DFT results

DFT-LDA gives arsenic on the selenium site (As_Se) (site 2 of 3) in monoclinic Cd4SSe3 (#8) (doped with 8.33% arsenic) a lattice constant a of 15.65 angstrom, a lattice parameter b of 4.162 angstrom, a c lattice constant of 7.322 angstrom, an avg. dopant–NN distance (4 neighbors) of 2.552 angstrom and a relative change in volume per atom of -0.171 %.

DFT (PBEsol) gives orthorhombic Ti2CrN3 (#71) (remark: without LO-TO splitting) a maximum zone-center phonon frequency (no LO-TO splitting) of 612 cm⁻¹.

DFT (PBE) predicts that platinum has a free-carrier plasma energy averaged over all directions of 8.445 eV and a direction-averaged ρλ of 3.589 10⁻¹⁶ Ω m². Experimentally, it has a plasma energy of 6.6 eV (300 K, infrared Drude fit).

HSE06@PBE gives a sheet of WMoTe4 (C2/m) (2 layers) (remark: doubtful: the step to a band edge, which was taken from another method's bands, may not hold here) a theoretical band-gap energy of 1.40 eV.

r2SCAN+rVV10 gives BiSbTe2Se (R3m) (remark: doubtful: it includes the strain energy of another functional's geometry) a formation energy referenced to the R3m phases of BiSbTe3 and BiSbSe3 of 7.166 meV per atom.

DFT (PBEsol) predicts that the (100) surface plane of ε-Au3In (thickness t = 9.4 Å) has an E_surf of 0.87 J/m^2.

PBE+D3(BJ) gives a two-dimensional (2D) nanosheet of monoclinic MoSSe (#8) (2-layer-thick film) (remark: doubtful) an ionisation energy of 5.17 eV.

r2SCAN meta-GGA predicts that the (100) surface of Ti2PtNiSi2 (Pmn21) (3.7 Å film) has a work function φ of 4.43 eV.

GFN1-xTB (tight binding) predicts that hexagonal Nb2WMo3S6Se6 (#189) (remark: doubtful: it relaxed to a cell whose proportions differ from the given one's by over 8%) has a mean density of states in a window of roughly ±0.4 eV centred on EF of 0.482 states/eV per atom, a highest zone-center phonon frequency of the computed cell of 366.6 cm⁻¹ and a formation energy referenced to the P-6m2 phases of WMoS2Se2 and NbMoS2Se2 of -2.929 meV per atom.

PBE+D3(BJ) predicts that hexagonal TaMoS4 (#187) has a ΔEf of -1.07 eV per atom.

DFT (PBEsol) predicts that Cl substituting for C (site 1 of 3) in Hf6C5 (C2/m) (20% Cl) has a mean density of states in a window of roughly ±0.4 eV centred on EF of 0.334 states/eV per atom.

DFT (PBEsol) gives the (001) surface of CuS2 (Pa-3) (8.6 Å film) a work function φ of 5.16 eV.

DFT-LDA predicts that monoclinic B6P5As (#8) has a ΔEf of -0.40 eV per atom.

HSEsol gives tetragonal neodymium cuprate (#139) a net spin moment of 0.79 μB/atom.

r2SCAN meta-GGA gives the (110) surface plane of fluorite-type lutetium dihydride (#225) (thickness t = 5.3 Å) a mean density of states in a window of roughly ±0.2 eV centred on EF of 0.291 states/eV per atom.

DFT (PBE) gives the (100) surface of orthorhombic ZnSb (Pbca) (9.4 Å film) an average nearest-neighbor distance ⟨dNN⟩ of 2.651 angstrom, a z_max − z_min of the slab's atomic positions of 8.765 angstrom and a shortest interatomic distance of 2.607 angstrom.

PBE+D3(BJ) gives monoclinic HfSeS (#8) a ρ of 6.938 g/cm³, an average nearest-neighbor distance ⟨dNN⟩ of 2.578 angstrom, a lattice constant a of 6.339 angstrom, a lattice parameter b of 10.98 angstrom, a c lattice constant of 5.973 angstrom and a lattice angle β of the conventional cell of 90.72 degrees.

r2SCAN meta-GGA gives a two-dimensional (2D) nanosheet of rhombohedral GeSb2Se2Te2 (#160) (1 layer thick) (remark: doubtful) an electron affinity (EA) of 5.31 eV.

DFT-LDA gives the (001) surface plane of tetragonal SnSiO4 (#113) (thickness t = 11.9 Å) a work function φ of 5.42 eV.

DFT (PBEsol) predicts that the (010) surface plane of orthorhombic indium(I) iodide (#63) (thickness t = 18.6 Å) has an E_surf of 0.14 J/m^2.

DFT (PBEsol) predicts that monoclinic Hf2Ti3MoN6 (#8) has an average volume per atom of 10.1 A^3/atom.

r2SCAN meta-GGA gives the (010) surface plane of monoclinic NiNbO4 (#13) (thickness t = 10.9 Å) a largest single-site spin moment (m_max) of 1.575 Bohr magnetons.

LAK gives orthorhombic indium monoselenide (#58) (remark: doubtful: it includes the strain energy of another functional's geometry) a ΔEf of -0.62 eV per atom. When InSe (R3m) is measured, the formation enthalpy is -118 kJ/mol (at 298 K).

DFT-LDA gives As substituting for Se (site 5 of 7) in Sn4SSe7 (P3m1) (1 in 21) (remark: doubtful) a net μ_spin per cell of 0.000 Bohr magnetons and a largest single-site spin moment (m_max) of 0.000 Bohr magnetons.

DFT (PBEsol) predicts that the (010) surface of Fe3Co (Cmmm) (4.0 Å film) has a net spin moment of 2.48 μB/atom.

DFT (PBEsol) gives the (100) surface plane of tetragonal RbCuTe (#129) (thickness t = 7.1 Å) (remark: doubtful: it includes the strain energy of another functional's geometry) an E_surf of 0.16 J/m^2.

MACE-MPA-0+D3(BJ) (machine-learned potential) gives the neutral sulfur vacancy (V_S) (site 4 of 4) in trigonal WMoS2Se2 (#156) (36-atom supercell, referenced to the pure elements) a formation enthalpy of 3.67 eV.

DFT (PBEsol) predicts that a two-dimensional (2D) nanosheet of Hf3S4Se2 has an electron affinity (EA) of 5.13 eV.

DFT-LDA gives monoclinic Ag3In4Sb (#6) (remark: doubtful: it includes the strain energy of another functional's geometry) a ΔEf of 0.04 eV per atom.

DFT-LDA gives Zn substituting for Hg (next to 1 Se and 3 Te) in Hg2SeTe (P3m1) (1 in 18) a theoretical energy gap between occupied and unoccupied states of 0.000 eV.

r2SCAN meta-GGA predicts that aluminum on the zinc site (Al_Zn) (site 2 of 2) in tetragonal MgZn4O5 (#119) (doped with 25% aluminum) has a lattice constant a of 3.201 angstrom, a c lattice constant of 23.20 angstrom, an avg. dopant–NN distance (4 neighbors) of 1.829 angstrom and a relative change in volume per atom of 0.301 %.

DFT-LDA predicts that S substituting for Se (site 2 of 3) in Ga4TeSe3 (P3m1) (1 in 12) (remark: doubtful: it includes the strain energy of another functional's geometry) has a ΔE_sub of -0.28 eV.